First-principles data

PBEsol run on Cd4SSe2Te (space group I-42m) finished: cell volume per atom = 28.6 Å3/atom
PET-OMat-S (machine-learned potential) run on Zn3Si2GeC3S3 (space group P31m) finished: cell volume per atom = 14.7 Å3/atom
PET-OMat-S+D3(BJ) (machine-learned potential) run on Sr2Mn2SnO8 (space group C2/m) finished: cell volume per atom = 13.6 Å3/atom
r2SCAN run on NbNiSi (space group P4/nmm) finished: cell volume per atom = 13.5 Å3/atom
PBEsol run on TaRu5 (space group P-62m) finished: cell volume per atom = 14.0 Å3/atom
PET-OMat-S (machine-learned potential) run on IrGa4Al (space group I4/mcm) finished: cell volume per atom = 17.0 Å3/atom
r2SCAN run on CsKPdH2 (space group I4mm) finished: cell volume per atom = 24.5 Å3/atom
HSE06 run on PbS (space group P6_3/mmc) finished: cell volume per atom = 26.9 Å3/atom; vs measured: PbS (Fm-3m): volume = 25.98 Å³/atom (200 K, diffraction)
r2SCAN run on InGa2Al2N5 (space group I4mm) finished: cell volume per atom = 9.8 Å3/atom
BEEF-vdW run on CdHg3STe3 (space group Amm2) finished: cell volume per atom = 35.2 Å3/atom
r2SCAN run on CsRb2ScF6 (space group Fm-3m) finished: cell volume per atom = 21.7 Å3/atom
r2SCAN run on Hf2Ni3CuAl2 (space group P3m1) finished: cell volume per atom = 14.4 Å3/atom
r2SCAN run on SrLaIn (space group P6_3/mmc) finished: cell volume per atom = 34.7 Å3/atom
PBEsol run on SrCa5Ni3Si9 (space group Amm2) finished: cell volume per atom = 19.4 Å3/atom
HSEsol run on Hf6ReW2Pt3 (space group Cmmm) finished: cell volume per atom = 17.6 Å3/atom
r²SCAN+rVV10 run on Hf4Ti4Ni3Pd (space group Pm) finished: cell volume per atom = 16.8 Å3/atom